First-principles data

formula; space group; system; functional; remark; result; measured
stibiocolumbite (SbNbO4); -; -; r2SCAN meta-GGA; -; "calculated widest gap near the Fermi level 2.993 eV; calculated gap between filled and empty levels 2.993 eV"; band gap = 3.1 eV (powder)
Co7Hf4Ge6; Im-3m, No. 229; neutral Hf_Co center (6-fold site), 34-atom cell, from the pure elements; PET-OMat-S (machine-learned potential); -; formation energy 1.3 eV; -
Hf2SrBaO6; I-42m, No. 121; (100) face, 5.9 Å film; DFT (PBE); -; electron affinity 1.5 eV; -
Nb2RuTiO8; C222, No. 21; -; PBEsol+U; -; calculated band gap 0.0 eV; -
Al3Ga2As5; R3m, No. 160; (11-20) face, 8.1 Å film; HSE06 hybrid DFT; -; ionization potential 5.6 eV; -
low cristobalite (SiO2); -; Ga_Si center, 1 in 8; DFT (PBEsol); -; "lattice constant a 5.136 Å; lattice constant c 7.078 Å; mean distance from the doped site to its 4 nearest neighbours 1.816 Å; change in volume per atom 4.312 %"; -
Ti2WSi6; -; (100) film, about 8 Å thick ({001} on the underlying tetragonal axes), with Ge for the outermost Si; DFT (PBEsol); -; "mean distance to the nearest neighbour 2.565 Å; height between the outermost atoms 7.803 Å; distance from a replaced site to the nearest atom of the rest of the film 2.518 Å"; -
Sr2CuO3; Immm; (001) surface, 19.0 Å film; r2SCAN meta-GGA; doubtful; surface energy 0.7 J/m²; -
SnNbHfS6; P3m1, No. 156; neutral V_S center (site 1 of 6), 36-atom cell; optB88-vdW; -; density of states within about 0.4 eV of the Fermi level 0.269 states/eV per atom; -
Rb2ClBr; P4/mmm, No. 123; (110) face, 8.7 Å film; DFT (PBE); -; ionization potential 5.3 eV; -
WSSe; P-3m1, No. 164; 2D sheet, 2 layers; HSEsol; -; calculated band gap 1.6 eV; WSSe (P3m1): optical gap = 1.9 eV (film, 1 layer, 0 K, photoluminescence)
TiSi3C4; P3m1, No. 156; -; GLLB-SC; -; calculated band gap 2.0 eV; -
AgAu3Pd2; C2/m, No. 12; (100) face, 4.6 Å film; r2SCAN meta-GGA; doubtful; work function 5.3 eV; -
Ba3K3Rb2; Pmma, No. 51; neutral Ba_K center (next to 3 Ba, 7 K and 4 Rb), 32-atom cell; DFT (PBEsol); -; density of states within about 0.4 eV of the Fermi level 1.242 states/eV per atom; -
Cd4Se3Te; Pmm2; Al substituting for Cd (next to 4 Se), 25% Al; WC; doubtful; "net spin moment of the cell 0.053 μB; largest spin moment on one atom 0.014 μB"; -
Ti3ZrS6O2; Amm2, No. 38; -; DFT (PBEsol); -; formation energy -1.7 eV per atom; -
PbLi2GeS4; I-42m, No. 121; Sb_Ge center, 1 in 4; r2SCAN meta-GGA; -; "lattice constant a 6.564 Å; lattice constant c 7.952 Å; mean distance from the doped site to its 4 nearest neighbours 2.460 Å; change in volume per atom 2.488 %"; -
Heusler VMn2Al; Fm-3m; (110) surface, 6.1 Å film; DFT (PBEsol); doubtful; surface energy 2.8 J/m²; -
InAl2Y3N6; P31m, No. 157; O_N center (next to 1 In and 3 Y), 5.56% O; DFT (PBEsol); -; "calculated widest gap near the Fermi level 1.089 eV; calculated gap between filled and empty levels 0.000 eV"; -
SnSiC2; R3m, No. 160; (11-20) face, 5.0 Å film; DFT (PBE); -; surface energy 1.7 J/m²; -
TiHfSi4; P2/c, No. 13; (001) face, 6.3 Å film; DFT (PBEsol); -; work function 4.3 eV; -
TaWMo; -; (010) film, about 14 Å thick (on the ordered crystal's own axes), with Re for the outermost Mo; PW91; -; density of states within about 0.2 eV of the Fermi level 0.594 states/eV per atom; -
MoWS2Te2; -; 2D sheet; DFT (PBEsol); -; mean electron effective mass 0.54 electron masses; -
Ga2InN3; Imm2, No. 44; (010) face, 10.0 Å film; HSE06@PBE; -; calculated smallest direct gap 1.802 eV; -
NbTa2Ge6; C222, No. 21; -; PET-MAD-S 1.6 (machine-learned potential); -; volume 16 Å³ per atom; -
Y3Ru; Pnma; (100) surface, 3.6 Å film; r2SCAN+rVV10; -; work function 2.8 eV; -
AlInAs2; P-3m1, No. 164; Be_Al center, 1 in 9; r2SCAN meta-GGA; doubtful; density of states within about 0.4 eV of the Fermi level 0.351 states/eV per atom; -
Al2Ga2Sb3As; Pm, No. 6; -; DFT (PBE); -; "shear modulus (Hill average) 30.93 GPa; Young's modulus (Hill average) 77.05 GPa; highest zone-centre vibration of the computed cell 321.4 cm⁻¹; energy of mixing from GaAlSb2 and GaAlAs2 in the R3m structure 17.19 meV/atom; Poisson's ratio (Hill average) 0.246; Vickers hardness (empirical estimate) 4.670 GPa"; -
InCuO2; P3m1, No. 156; -; DFT (PBEsol); -; volume 14 Å³ per atom; InCuO2 (R-3m): volume = 13.60 Å³/atom (diffraction)
Ni2LaGe2; I4/mmm, No. 139; -; DFT (PBE); -; density of states within about 0.2 eV of the Fermi level 0.781 states/eV per atom; -
Zn5SeTe4; R3m, No. 160; -; DFT (PBEsol); -; calculated band gap 0.7 eV; -
NaCl-type SnSb; -; (001) face, 12.2 Å film; DFT (PBEsol); -; density of states within about 0.2 eV of the Fermi level 0.517 states/eV per atom; -